Computed values

SevenNet-l3i5 (machine-learned potential) run on V₆FeAu [Pm3̄, No. 200] finished: average volume per atom = 13.6 A^3/atom
SevenNet-l3i5 (machine-learned potential) run on Sr₂RuSnO₆ [C2/m, No. 12] finished: average volume per atom = 13.3 A^3/atom
DFT-PBEsol run on covellite copper(II) sulfide [P6₃/mmc, No. 194], at 2.5 GPa finished: average volume per atom = 16.0 A^3/atom [observed: CuS (P63/mmc) at ambient pressure: volume 17.01 Å³/atom (diffraction)]
CHGNet 0.3.0 (machine-learned potential) run on TiCo₆Ge₆ [P6/mmm, No. 191], -1.2% biaxial strain in the (11-20) plane finished: average volume per atom = 12.9 A^3/atom
GFN1-xTB (tight binding) run on W₃VS₈ [Pmm2, No. 25] finished: average volume per atom = 16.5 A^3/atom
DFT-PBEsol run on Zn₂SnGeO₆ [R3, No. 146], -0.8% biaxial strain in the (0001) plane finished: average volume per atom = 10.4 A^3/atom
PBE+U run on Cs₂Li₃CrO₄ [Ibam, No. 72] finished: average volume per atom = 15.7 A^3/atom
DFT-r2SCAN run on Heusler MnCo₂Si [Fm3̄m, No. 225] finished: average volume per atom = 11.0 A^3/atom [observed: volume 11.09 Å³/atom (diffraction)]
DFT-PBE run on tetragonal strontium magnesium tungstate, at 10 GPa finished: average volume per atom = 11.9 A^3/atom
DFT-PBE run on Pt₃NiGe₂Si₂ [Pm, No. 6], +2% biaxial strain in the (100) plane finished: average volume per atom = 15.8 A^3/atom
DFT-PBE run on CoNiGeSi [Pmn2₁, No. 31], -3.6% biaxial strain in the (001) plane finished: average volume per atom = 12.3 A^3/atom
CHGNet 0.3.0+D3(BJ) (machine-learned potential) run on Rb2PtC2 [P-3m1] finished: average volume per atom = 25.4 A^3/atom [observed: volume 26.08 Å³/atom (diffraction)]